Compound & Space group & System & Functional & Remark & Result & measured \\
\hline
Cu3Au-type Ni₃Mn & - & Cu_{Mn}, 1 in 8 & PBEsol & - & substitution energy 0.59 eV & - \\
SnSiO4 & P21/c & - & SCAN & - & reciprocal of the direction-averaged inverse hole effective mass 1.467 mₑ & - \\
ordered NbS₁.₅Te₀.₅ & Pmn2₁ & Hᵢ×, 24-atom cell, from the pure elements & PET-OMat-S (machine-learned potential) & doubtful: it includes the strain energy of another functional's geometry & defect formation energy -0.41 eV & - \\
Cd₄Hg₂S₃Se₃ & P3m1 & Ga_{Hg} (next to 4 S), 25% Ga & PBE & doubtful & total spin magnetic moment of the cell 0.200 μ_B; highest spin magnetic moment among all atomic sites 0.064 μ_B & - \\
B20 CoSi & P213 & (001) surface, 8.8 Å film & PBEsol & - & γ_surf 2.26 J/m2 & - \\
WS₂ & P6₃/mmc & atomically thin sheet, 1 layer & rev-vdW-DF2 & - & CBM depth below vacuum 3.99 eV & WS2 (R3m): electron affinity = 3.62 eV (film, 1 layer, inverse photoemission with UPS) \\
In3TeSeS & Cm & sheet, 1 layer & PBE+D3(BJ) & doubtful & ionization potential (IP) 5.72 eV & - \\
ordered Zr₀.₅Ti₀.₅PtSi & Pmn2₁ & Sn_{Si} (next to 4 Pt, 3 Ti and 2 Zr), 1 in 8 & PBE & doubtful: it includes the strain energy of another functional's geometry & substitution energy 1.99 eV & - \\
InSbSeTe₂ & R3m & atomically thin sheet, 3 layers & LDA & doubtful & CBM depth below vacuum 4.99 eV & - \\
TaNbWC3 & I4mm & (110) surface, 4.4 Å film & PBE & - & density of states within about 0.2 eV of the Fermi energy 0.412 states/eV per atom & - \\
FeS & P4/nmm & sheet, 1 layer & PBE & doubtful: it includes the strain energy of another functional's geometry & formation energy from the elements -0.49 eV atom⁻¹ & - \\
zinc-blende Sn₀.₅Ge₀.₅ (110) & - & 10.8 Å film, hydrogen-capped & MACE-MPA-0 (machine-learned potential) & - & γ (relative to bulk and molecular H₂) 0.376 J/m2 & - \\
t-HfO₂ & - & V_{Hf}×, 24-atom cell & PW91 & - & computed largest energy gap near the Fermi level 3.240 eV; computed gap between the highest occupied and lowest unoccupied levels 0.331 eV & undoped HfO2 (phase not stated): band gap = 6.0 eV \\
Ge2SeS & - & sheet & PBEsol & - & CBM depth below vacuum 3.39 eV & - \\
hcp Rh & P63/mmc & (0001) surface, 4.3 Å film & PBEsol & - & E_vac − EF 5.28 eV & Rh (fcc, Fm-3m): work function = 4.75 eV (polycrystal) \\
ZB InP & - & - & GFN1-xTB (tight binding) & - & arithmetic mean of the Voigt and Reuss shear moduli 25.25 GPa; VRH Young's modulus 67.42 GPa; single-crystal elastic constant C11 90.66 GPa; single-crystal elastic constant C12 56.73 GPa; single-crystal elastic constant C44 32.97 GPa; polycrystalline Poisson's ratio ν (Hill average) 0.335 & shear modulus = 36.5 GPa (zincblende, isotropic polycrystal average), Young's modulus = 92 GPa (zincblende, single crystal, 300 K, any direction within (111) plane, derived from measured elastic constants, ultrasound velocity), C11 = 102.2 GPa (zinc blende, 300 K), C12 = 56.1 GPa (zincblende, 300 K), C44 = 46 GPa (cubic ZnS structure), Poisson's ratio = 0.37 (zincblende, single crystal, 300 K, stress and strain within (111) plane, derived from measured elastic constants, ultrasound velocity) \\
delafossite AgGaO₂ (112̄0) & R3̄m & 9.0 Å film & PBEsol+D3 & - & CBM depth below vacuum 4.57 eV & - \\
TaMoC₂ & P6̄m2 & - & PBEsol & - & average volume per atom 10.7 A^3/atom & - \\
ordered CaSn₀.₅Ge₀.₅ (010) & Amm2 & 9.3 Å film & r2SCAN & - & computed bandgap energy 0.00 eV & - \\
α-LiGaO2 & R-3m & (11-20) surface, 7.3 Å film & PBE & - & CBM depth below vacuum 3.33 eV & - \\
fcc Ir (001) & - & 9.7 Å film & PBE & - & γ_surf 2.80 J/m2 & - \\
Ag₆AlBi & Pmm2 & - & PBE & - & unit-cell parameter a 4.707 Å; b lattice parameter 6.519 Å; c-axis length 5.027 Å & - \\
InGa₃Al₂P₆ & P1 & - & GFN1-xTB (tight binding) & - & average volume per atom 22.5 A^3/atom & - \\
ordered AlAs₀.₂₅P₀.₇₅ & Pm3̄m & - & PET-OMat-S (machine-learned potential) & - & arithmetic mean of the Voigt and Reuss shear moduli 46.52 GPa; VRH Young's modulus 118.6 GPa; largest normal-mode wavenumber at the simulation cell's Brillouin-zone center 278.7 1/cm; energy of mixing ΔE_mix (reference states: AlAs and AlP, both in space group Fm3̄m) 15.21 meV per atom; polycrystalline Poisson's ratio ν (Hill average) 0.275; speed of sound (longitudinal, polycrystalline) 6.665 km s⁻¹ & - \\